Calculated properties

At the hybrid DFT (HSE06) level, Ta2Li (P2_1/m) (under 20 GPa) shows a theoretical band-gap energy of 0.00 eV.

At the r2SCAN+D3(BJ)-ATM level, Mg2CdZnTe2Se2 (Pmm2) shows a volume per atom of 28.8 A^3/atom.

At the MS-B86bl level, Sc2ZrIn (Pmmm) (remark: doubtful: the average over energy may be far from the value at the Fermi level itself, and can even change the other way) shows a density of states within about 0.2 eV of the Fermi energy of 1.107 states/eV per atom.

According to DFT-PBEsol, orthorhombic osmium diboride (Pmmn) ((001) in-plane biaxial strain of -1%) has an electron-phonon mass enhancement parameter λ of 0.435 and an average distance an electron travels between collisions at room temperature of 7.496 nm. Experimentally, unstrained OsB2 (orthorhombic, Pmmn) has an electron–phonon coupling constant of 0.41 (ceramic, by McMillan's formula, heat capacity and Tc).

At the DFT-PBEsol level, Nb4SeS3 (P-6m2) shows a B0 of 184 GPa.

At the DFT (r2SCAN) level, Ca4Te3O (Pm-3m) (remark: doubtful: the cell and its end members may not have kept one structure) shows a ΔH_mix relative to CaO (Fm-3m) and CaTe (Fm-3m) of 437.1 meV/atom.

According to DFT (r2SCAN), Mg3Te2Cl2 (I2_13) has a mass per unit volume of 3.733 g/cm3, a nearest-neighbor distance averaged over all atoms of 2.598 Å, a length of lattice vector a of 8.921 Å and an avg. NN distance at the Mg site (4 neighbors) of 2.686 Å.

At the rVV10 level, I8BrCl3 (P1) ((100) in-plane biaxial strain of -1.5%) shows a theoretical band-gap energy of 1.13 eV.

At the DFT-PBEsol level, Ca2MgSbAs (Cmc2_1) shows a volume per atom of 26.3 A^3/atom.

At the DFT-PBEsol level, BaSrCdF6 (Imm2) (remark: without LO-TO splitting) shows a highest-frequency Γ mode without LO–TO splitting of 350 cm⁻¹.

At the HSE06+D3(BJ) level, CuCl3 (C2/m) (-3.6% uniaxial deformation along [001], cell otherwise fixed) shows a theoretical band-gap energy of 1.63 eV.

At the DFT (LDA) level, GeSc2Te4 (R-3m) shows a volume per atom of 27.2 A^3/atom.

At the DFT-PBEsol level, Cs2ScGaTe4 (C2) shows a hole conductivity effective mass (directional harmonic mean) of 0.883 m_e, a polycrystalline shear modulus in the Voigt-Reuss-Hill approximation of 5.90 GPa, an E_VRH of 15.20 GPa, a Poisson's ratio νH in the Hill approximation of 0.289 and a polycrystalline longitudinal elastic wave velocity vl of 2.088 km/s.

According to DFT-PBEsol, Al3AsSb2 (P6_3mc) has a me* of 0.10 m_e.

At the DFT (r2SCAN) level, Hg3NCl3 (Pm) shows a hole conductivity effective mass (directional harmonic mean) of 1.153 m_e.

According to PET-OMat-S (machine-learned potential), Cs2LiScCl6 (P-3m1) (remark: without LO-TO splitting) has a highest-frequency Γ mode without LO–TO splitting of 371 cm⁻¹.